DFT results

Ag3Cu3Al2 in Pm by PBE → mean distance from the Al site to its 12 nearest neighbours 2.755 Å
Li2VOF4 in Cmcm by r2SCAN → magnetic moment 0.12 μB per atom
AgScO2 in P6_3/mmc by HSEsol → calculated band gap 3.64 eV; vs measured: AgScO2 (R-3m): optical gap 3.8 eV (powder, diffuse reflectance)
TiNbAlC in P-6m2 by PBE (remark: doubtful: it includes the strain energy of another functional's geometry) → formation energy -0.68 eV per atom
CuSe in P4/nmm, +1.6% uniaxial strain along [110] by r²SCAN+rVV10 → volume 19.0 Å³ per atom; vs measured: unstrained CuSe (P63/mmc): volume 19.31 Å³/atom (diffraction)
Nb3CN in R3m by PET-OMAD-S (machine-learned potential) → lowest optical phonon at the zone centre (negative if imaginary) 82.54 cm⁻¹
TaMoS2Te2 in P3m1, +1.6% biaxial strain in the (0001) plane by RPBE → density of states within about 0.2 eV of the Fermi level 0.552 states/eV per atom
SnSi5C6 in Cm, -1% biaxial strain in the (001) plane by revPBE → calculated band gap 1.39 eV